DFT results

Crystal & Space group & System & Theory & Remark & Result & experiment \\
\hline
rhombohedral NaCdI$_3$ & R-3, #148 & under biaxial strain of +2% in the (0001) plane & HSE06+BSE & - & BSE refractive index at 589 nm 2.395 & - \\
tetragonal Au$_8$Ag & I4/mmm, #139 & uniaxially strained by -1% along [110] & EAM (force field) & - & V/N 17.2 Å3/atom & - \\
orthorhombic Sc$_5$SeS$_4$ & Immm, #71 & uniaxially strained by -0.5% along [100] & PET-OMAD-S (machine-learned potential) & - & V/N 17.5 Å3/atom & - \\
cubic Rh$_2$AgGe & Fm-3m, #225 & - & r2SCAN meta-GGA & - & ρ$_{calc}$ 11.06 g/cc; mean NN distance 2.661 angstrom; a-axis length 6.145 angstrom; ⟨d$_{NN}$⟩ (Ag site, 8-fold coordination) 2.661 angstrom & - \\
tetragonal vanadium diarsenide (VAs$_2$) & I4/mmm, #139 & - & GGA-PBEsol & - & second-order elastic constant C$_{13}$ 101.1 GPa; second-order elastic constant C$_{33}$ 173.2 GPa; second-order elastic constant C$_{44}$ 61.98 GPa; Poisson's ratio (Voigt–Reuss–Hill average) 0.276; longitudinal wave speed c$_L$ in a polycrystal 5.580 km/s; aggregate shear-wave velocity V$_S$ 3.106 km/s & - \\
orthorhombic Y$_3$SiN & Cmcm, #63 & under biaxial strain of +0.5% in the (001) plane & GGA-PBEsol & - & V/N 20.3 Å3/atom & - \\
wurtzite zinc telluride & - & - & HSE06 hybrid DFT & - & V/N 29.0 Å3/atom & volume = 27.59 Å³/atom (diffraction) \\
rhombohedral Pt$_2$NiAl$_4$ & R-3m, #166 & - & DFT-LDA & - & V/N 14.4 Å3/atom & - \\
wolframite-type indium tantalate & - & uniaxially strained by -2% along [100] & GGA-PBEsol & - & V/N 12.1 Å3/atom & unstrained InTaO4 (P2/c): volume = 11.98 Å³/atom (diffraction) \\
tetragonal CoCu$_3$ & I4/mmm, #139 & - & PBEsol+DMFT & - & theoretical band gap 0.00 eV & - \\
hexagonal VReSe$_2$Te$_2$ & P-6m2, #187 & - & r2SCAN meta-GGA & - & theoretical band gap 0.00 eV & - \\
orthorhombic YTiNO$_2$ & I2$_1$2$_1$2$_1$, #24 & - & AM05 & - & orientationally averaged effective hole mass (harmonic average) 0.836 m₀ & - \\
trigonal V$_4$Mo$_3$Mn$_2$ & P-3m1, #164 & at p = 8 GPa & r2SCAN meta-GGA & - & theoretical band gap 0.00 eV & - \\
CsSbF4 & C2 & - & GGA-PBEsol & doubtful & orientationally averaged effective hole mass (harmonic average) 4.744 m₀ & - \\
MnFeCoNi & R3m & +3% biaxial strain in the (0001) plane & GGA-PBEsol & - & DOS near E$_F$ (about ±0.2 eV) 1.405 states/eV per atom; avg. Fermi velocity v$_F$ 2.425 10⁵ m/s; near-E$_F$ spin polarization -13.17 %; largest atomic spin magnetic moment 2.330 μB; elastic strain energy 27.11 meV atom⁻¹; half-trace of the in-plane stress tensor (compression negative) 12.96 GPa & - \\
tetragonal Pd$_5$PbAs & P4/mmm, #123 & under biaxial strain of -0.8% in the (001) plane & DFT-LDA & - & half-trace of the in-plane stress tensor (compression negative) -1.795 GPa & - \\
tetragonal TiV$_3$Mo$_8$ & P-4m2, #115 & - & r2SCAN meta-GGA & - & V/N 16.4 Å3/atom & - \\
hexagonal VPt$_3$ & P6$_3$/mmc, #194 & spin-polarized, FM & TASK & - & theoretical band gap 0.00 eV & - \\
CSe2 & Pna21 & - & rVV10 & - & V/N 28.8 Å3/atom & - \\
2H-WTe2 & P63/mmc & at 4 GPa & DD-RSH-CAM & - & theoretical band gap 0.94 eV & WTe2 (1T', 6-layer polytype): band gap = 0.06 eV (quantum spin Hall monolayer on bilayer graphene/6H-SiC, scanning tunneling spectroscopy) \\
β-MoGe2 & I4/mmm & - & SG4 & - & V/N 14.8 Å3/atom & MoGe2 (Pnma): volume = 15.65 Å³/atom (diffraction) \\
hexagonal LaAgO$_2$ & P6$_3$/mmc, #194 & - & SevenNet-l3i5+D3(BJ) (machine-learned potential) & - & V/N 19.4 Å3/atom & - \\
HgCr2O4 & I41/amd & -1% biaxial strain in the (100) plane & PET-OMat-S (machine-learned potential) & doubtful & elastic strain energy 1.738 meV atom⁻¹; half-trace of the in-plane stress tensor (compression negative) -2.106 GPa & - \\
tetragonal Be$_2$Cd$_3$SSe$_4$ & I-4m2, #119 & under biaxial strain of +1.5% in the (001) plane & HSE06 hybrid DFT & - & V/N 23.3 Å3/atom & - \\